Computed values

| compound | space group | case | experiment | functional | remark | result |
|---|---|---|---|---|---|---|
| V4CrFe | P4/mmm | -1% biaxial strain in the (001) plane | - | PET-OMAD-S (machine-learned potential) | - | E_strain 2.935 meV/atom; average in-plane stress (σ_xx + σ_yy)/2 (tensile > 0) -3.956 GPa |
| tetragonal InIr2Hf | I4/mmm, no. 139 | - | - | HSE06 | - | DOS within ~0.2 eV of E_F 0.181 states/eV per atom; mean Fermi velocity ⟨v_F⟩ 10.68 10⁵ m/s |
| orthorhombic ZnNiRuY2 | Imm2, no. 44 | - | - | r2SCAN+rVV10 | - | DOS within ~0.2 eV of E_F 0.620 states/eV per atom |
| tetragonal In2Pd | I4/mcm, no. 140 | - | - | PBEsol | - | a-axis length 6.539 angstrom; c 5.625 angstrom; density 9.282 g/cm³; average nearest-neighbor distance ⟨d_NN⟩ 2.814 angstrom |
| tetragonal Zn3S2Te | I-4m2, no. 119 | - | - | Stillinger-Weber (force field) | - | K_0 90 GPa |
| HgCdSn2Sb4 | I-4 | - | - | PET-OMat-S (machine-learned potential) | - | G_H 12.47 GPa; Hill-averaged Young's modulus 33.65 GPa; C11 46.34 GPa; C12 33.07 GPa; C13 32.70 GPa; C33 45.28 GPa |
| cubic AlYLaMg | F-43m, no. 216 | - | - | PBEsol | - | θ_D^el 300.9 K |
| orthorhombic Na2AgRbSeS | Imm2, no. 44 | constrained to the RbKNa2SeS lattice | - | r²SCAN | without LO-TO splitting | maximum zone-center phonon frequency (no LO-TO splitting) 245 cm⁻¹ |
| tetragonal CuHfSc2 | P4/mmm, no. 123 | - | - | r²SCAN | - | a-axis length 3.165 angstrom; c 8.022 angstrom; density 6.861 g/cm³; average nearest-neighbor distance ⟨d_NN⟩ 2.902 angstrom; distance from scandium to the closest atom in its first coordination shell 2.815 angstrom; d_max from Sc to its first coordination shell 3.415 angstrom |
| cubic CoFeTiSi | F-43m, no. 216 | (001) biaxial strain, ε = +1.5% | - | r²SCAN | - | density 6.826 g/cm³; average nearest-neighbor distance ⟨d_NN⟩ 2.471 angstrom; distance from titanium to the closest atom in its first coordination shell 2.471 angstrom; d_max from Ti to its first coordination shell 2.471 angstrom; out-of-plane strain normal to (001) -1.696 % |
| Co2P2SeS | P21 | - | - | PBEsol | - | electron effective mass m* 1.87 m0 |
| tetragonal ordered ZnGe0.5Si0.5As2 | I-4, no. 82 | - | - | PBE0 | - | calculated smallest direct gap 2.146 eV |
| ZrRuTe | F-43m | - | - | LDA | - | m_h* (harmonic average over directions) 0.692 m0 |
| CaHf2Ir2 | Fmmm | - | - | PBEsol | - | V/N 21.5 Å³ per atom |
| tetragonal LiK2OCl | P4/mmm, no. 123 | - | - | LDA | - | formation energy from the elements -1.79 eV atom⁻¹ |
| tetragonal ordered Ta0.5Nb0.5Au | P4/mmm, no. 123 | - | - | PET-OMat-S (machine-learned potential) | - | lowest zone-centre optic mode frequency (negative when imaginary) 74.65 cm⁻¹ |
| orthorhombic Ti3B4 | Immm, no. 71 | - | - | PBEsol | - | V/N 9.5 Å³ per atom |
| orthorhombic IrTiZr | Imma, no. 74 | - | - | OFR2 | doubtful: it includes the strain energy of another functional's geometry | formation energy from the elements -0.80 eV atom⁻¹ |
| tetragonal TlRh2CaSi | I4mm, no. 107 | at 5 gigapascals | - | SevenNet-0 (machine-learned potential) | - | V/N 19.3 Å³ per atom |
| monoclinic ordered AgGaSe0.5S0.5Te | C2, no. 5 | (001) biaxial strain, ε = +1% | - | GW (G0W0@r2SCAN) | - | calculated E_g 1.40 eV |
| monoclinic TaScO4 | C2/c, no. 15 | - | - | SevenNet-0 (machine-learned potential) | - | formation energy from the elements -3.18 eV atom⁻¹ |
| rhombohedral Y2GeC | R-3m, no. 166 | - | - | LDA (VWN) | - | calculated E_g 0.00 eV |
| monoclinic LiO2Cl | C2/c, no. 15 | - | - | r²SCAN | - | speed of sound (shear waves, polycrystal) 2.506 km s⁻¹; θ_D^el 363.0 K |
| orthorhombic CsPbBr3 | Pnma | +0.8% uniaxial strain along [001] | - | PET-OMat-S (machine-learned potential) | - | E_strain 0.092 meV/atom; σ_uniaxial (tensile > 0) 0.089 GPa |
| Mn2Ge | P63/mmc | - | - | PBEsol | - | lowest zone-centre optic mode frequency (negative when imaginary) -54.79 cm⁻¹ |
| monoclinic CrNb6 | C2/m, no. 12 | [100] axis strained uniaxially by -0.5% | - | PBEsol | - | DOS within ~0.2 eV of E_F 1.255 states/eV per atom; E_strain 0.011 meV/atom; σ_uniaxial (tensile > 0) -0.435 GPa |
| tetragonal CaFr2Cl4 | I4/mmm, no. 139 | - | - | MS0 | - | formation energy from the elements -2.36 eV atom⁻¹ |
| kesterite SnZnCuAgSe4 | - | - | SnZnCuAgSe4 (alloy, I-4): band gap = 1.12 eV (film) | HSE06 | - | calculated E_g 0.78 eV |
| tetragonal BSi2As | I-42d, no. 122 | (001) biaxial strain, ε = +1.5% | - | LDA | - | calculated E_g 0.00 eV |
| tetragonal CuRhW2 | I4/mmm, no. 139 | - | - | HSE06 | - | formation energy from the elements 0.24 eV atom⁻¹ |
| hexagonal Zn3Rh2IrZr3 | P-62m, no. 189 | - | - | PBEsol | - | lowest zone-centre optic mode frequency (negative when imaginary) 87.04 cm⁻¹ |
| Ti4GaSiC2 | P-6m2 | - | - | vdW-DF-C09 | doubtful: it includes the strain energy of another functional's geometry | formation energy from the elements -0.90 eV atom⁻¹ |